First-principles data

PET-MAD-S 1.6 (machine-learned potential) run on Ti5C2N3 (R-3m) finished: elastic modulus C44 = 192.0 GPa, Hill-averaged Poisson ratio = 0.230, aggregate compressional wave velocity V_P = 9.714 km/s, transverse elastic wave velocity in the polycrystal = 5.756 km/s, Debye temperature from elastic wave velocities = 886.4 K; vs expt.: Ti5C2N3 (alloy, Fm-3m): Poisson's ratio 0.212 (298 K, sound velocity)
GGA-PBEsol run on MnTiSr2O6 (P4/mmm), +1% axial strain in the [100] direction (remark: not the ground state) finished: maximum local spin moment = 2.706 μ_B, E(ε) − E(0) = 1.015 meV/atom, uniaxial stress (+ tensile, − compressive) = 2.693 GPa
GGA-PBE run on rhombohedral Sb, (0001)-plane biaxial strain: -1% (remark: without LO-TO splitting) finished: highest phonon wavenumber at q = 0 (without LO–TO splitting) = 148 cm-1; vs expt.: unstrained Sb (rhombohedral beta-phase (grey arsenic type), R-3m): highest zone-centre phonon 149.2 cm⁻¹ (Raman spectroscopy)
TPSS run on IrInBi (F-43m) finished: formation energy = 0.0 eV per atom